DFT results

DFT-PBEsol run on AsBiCaMn [I4/mmm, tetragonal], +4.5% biaxial strain in the (001) plane finished: net magnetic moment = 0.00 μB/atom
DFT-r2SCAN run on Pb2MnNbO6 [P21/m] finished: net magnetic moment = 0.40 μB/atom
AM05 run on Pd-Ni compound PdNi3 [P4/mmm, tetragonal], -3.6% uniaxial strain along [110], other dimensions held finished: net magnetic moment = 0.54 μB/atom; vs experiment: unstrained Ni0.75Pd0.25 (alloy, Fm-3m): saturation moment per atom = 0.59 μB
DFT-PBE run on Ni4Hf4Ge7 [I4/mmm] finished: net magnetic moment = 0.00 μB/atom
DFT-r2SCAN run on cesium chromium oxide CsCr4O8 [I4/m, tetragonal] finished: net magnetic moment = 0.69 μB/atom
DFT (LDA) run on scandium iron germanide ScFeGe [P-62m, hexagonal], spins ferromagnetic finished: net magnetic moment = 0.51 μB/atom
DFT-PBEsol run on calcium chromium oxide Ca2Cr2O5 [Pbam, orthorhombic], +2% biaxial strain in the (001) plane (remark: not the ground state) finished: net magnetic moment = 0.66 μB/atom
DFT-PBE run on Ni-Pt-Pd compound Ni2PtPd [Pmmm, orthorhombic] finished: net magnetic moment = 0.54 μB/atom
DFT-PBE run on potassium lithium vanadium fluoride KLiVF6 [F-43m, cubic] finished: net magnetic moment = 0.11 μB/atom
PBE+U run on lead iron tin oxide PbFe2SnO6 [R3, rhombohedral], -2.4% uniaxial strain along [0001], other dimensions held finished: net magnetic moment = 0.00 μB/atom
DFT-PBE run on iridium copper fluoride IrCuF8 [Imm2, orthorhombic], -2.25% uniaxial strain along [100] finished: net magnetic moment = 0.20 μB/atom
DFT-PBE run on rutile O2V, spins alternating (101) planes finished: net magnetic moment = 0.00 μB/atom
DFT-r2SCAN run on antiperovskite Fe3NRh, +1% biaxial strain in the (001) plane finished: net magnetic moment = 1.93 μB/atom; vs experiment: unstrained Fe3NRh (Pm-3m): net moment = 1.66 μB/atom (from the saturation magnetisation)
PBE+U run on B2CoGeO6 [R-3, rhombohedral] finished: net magnetic moment = 0.30 μB/atom
WC run on Co-Pd compound Co3Pd [C2/m, monoclinic] finished: net magnetic moment = 1.36 μB/atom
DFT-PBE run on barium lanthanum iron oxide Ba2LaFe3O9 [P-3m1, trigonal] finished: net magnetic moment = 0.68 μB/atom